DFT results

Na2Hg2CaBi2 (space group R-3m); r2SCAN meta-GGA; formation energy from the elements -0.40 eV per atom
cadmium dibromide, free-standing 2D crystal; r2SCAN meta-GGA; electron affinity χ 3.69 eV
Sn2GePb (space group P-6m2), -0.8% biaxial strain in the (10-10) plane; SevenNet-0 (machine-learned potential); strain energy 0.425 meV atom⁻¹; avg. in-plane stress (+ = tension) -0.242 GPa
1T-hafnium(IV) selenide; MN12-SX; computed band gap 1.32 eV [lab value: band gap = 1.13 eV]
ferroelectric lithium metatantalate, +2% uniaxial strain along [1-100], other dimensions held; HSE06 hybrid DFT; computed band gap 5.21 eV [lab value: unstrained LiTaO3 (R3c): band gap = 4.7 eV]
cobalt monogermanide (space group P6/mmm); BEEF-vdW; mean atomic volume 14.0 Å3/atom
oxygen (space group P42/mnm), at 4.5 GPa; r2SCAN+D3(BJ); highest spin moment of any atom 0.657 μB
chromium ditelluride (space group C2/m), on the lattice of VTe2; rev-vdW-DF2; mean density of states in a window of roughly ±0.4 eV centred on E_F 0.595 states/eV per atom; spin polarization near the Fermi level 53.96 %; highest spin moment of any atom 2.573 μB
ScCoSiC (space group Pmc21); r2SCAN meta-GGA; formation energy from the elements -0.15 eV per atom
Ca5S4Se (space group C2/m), +1.5% shear strain between [001] and [010]; DFT (PBEsol) (remark: doubtful); electron effective mass 0.39 m0
Ga4Al3NAs6 (space group R3m), on the lattice of Ga4Al3NP6; HSE06 hybrid DFT; computed E_g (direct) 0.689 eV
Cu2CdSnSe3Te (space group Aem2); PET-OMAD-S (machine-learned potential); bulk modulus 56 GPa
Rh2AgGe (space group Fm-3m); HSE06 hybrid DFT; bulk modulus 203 GPa
RuNi3Al4 (space group P4/mmm); DFT (PBEsol) (remark: without LO-TO splitting); top zone-centre optical mode 423 cm⁻¹
Sc4Ru2NiGa (space group R-3m); DFT (PBEsol); mean density of states in a window of roughly ±0.2 eV centred on E_F 0.505 states/eV per atom
Hf5Pt4Au (space group P4/mmm), on the lattice of Ti5Pt4Au; PET-OMat-S (machine-learned potential); bulk modulus 305 GPa
iron platinum (space group Pm-3m); vdW-DF-cx (remark: not the ground state); formation energy from the elements -0.01 eV per atom [lab value: FePt (P4/mmm): formation enthalpy = -45.9 kJ/mol, or -0.238 eV per atom (give or take 0.02)]
C6H9InF3NO (space group P21/c); r2SCAN+D3(BJ) (remark: doubtful: two programs disagree under rVV10); electron effective mass 6.25 m0
WRuCu (space group I4mm), on the lattice of NbRuCu; r2SCAN meta-GGA; mean density of states in a window of roughly ±0.2 eV centred on E_F 0.629 states/eV per atom; avg. Fermi velocity v_F 2.622 10⁵ m/s; spin polarization near the Fermi level 22.12 %; c11 205.2 GPa; c12 237.8 GPa; c13 153.2 GPa
lanthanum metal (space group Im-3m); r2SCAN+rVV10; mean atomic volume 37.7 Å3/atom [lab value: La (Fm-3m): volume = 37.03 Å³/atom (diffraction)]
In2Ge2O5 (space group P-3m1); DFT-LDA; formation energy from the elements -1.32 eV per atom
InRhF6 (space group R-3); r2SCAN meta-GGA; formation energy from the elements -2.29 eV per atom
CdZnSSe (space group Pmm2); DFT-LDA; computed E_g (direct) 0.735 eV [lab value: Cd0.5Zn0.5S0.5Se0.5 (wurtzite, P63mc): band gap = 2.43 eV (film, 300 K, optical transmission)]
Ga2BN3 (space group Imm2), at 10 GPa; DFT (PBEsol); minimum optical phonon frequency ω_min at the Γ point (imaginary modes negative) 178.1 cm⁻¹